Compound  Space group  System  Theory  Atomic volume [Å³ per atom]  measured
MnPtSb  F-43m  -  revPBE  20.7  volume = 19.86 Å³/atom (diffraction)
thortveitite-type indium digermanate  C2/m, monoclinic  uniaxial strain ε = +1% along [001]  DFT (PBEsol)  13.1  unstrained In2Ge2O7 (C2/m): volume = 12.73 Å³/atom (300 K, diffraction)